At the DFT-r2SCAN level, Li2BaCd2Si2 (space group C2/m, no. 12) shows a calculated Eg of 0.00 eV.

According to MACE-MPA-0+D3(BJ) (machine-learned potential), a vanadium atom occupying a Si lattice site in AlSiCN (space group P3m1, no. 156) (1-in-18 replacement) has a substitutional energy of 2.34 eV.

At the DFT-HSE06 level, S_{Ag}⁰ in Sc2Ag2SnS6 (space group C2/m, no. 12) (33-atom simulation cell, with respect to the elemental phases) (remark: doubtful: it includes the strain energy of another functional's geometry) shows an E_form of 2.16 eV.

According to HISS, Pb2SeTe (space group I41/amd) has a calculated min. direct gap of 0.912 eV. As measured, PbSe0.5Te0.5 (alloy, Fm-3m) has a band gap of 0.3 eV (300 K, optical gap).